Simulation summary

Crystal  Symmetry  System  Method  Remark  ω_max(Γ) [cm-1]  measured
2H-SiC  P63mc  -0.75% biaxial strain in the (0001) plane  PET-OMat-S (machine-learned potential)  without LO-TO splitting  814  unstrained SiC (3-layer polytype, F-43m): highest zone-centre phonon = 795 cm⁻¹ (Raman)
Ge₂SeTe  P4/mmm  external pressure of 1 GPa  AM05  without LO-TO splitting  105  -
Ga₅NP₂As₂  R3m  -  PET-OMAD-S (machine-learned potential)  without LO-TO splitting  570  -
ScInN₂  P4/mmm  ε_[001] = +0.75%, uniaxial  PBE  without LO-TO splitting  479  -
delta-titanium(II) hydride  -  -  PBEsol  without LO-TO splitting  1320  -
Mg₂ZrTiO₆  Fm3̄m  -  PBEsol  without LO-TO splitting  924  -
PbAu₂O₄  I4₁/a  -  MACE-MPA-0 (machine-learned potential)  without LO-TO splitting  567  -
CsCl-type caesium auride  -  -  r2SCAN  without LO-TO splitting  57  -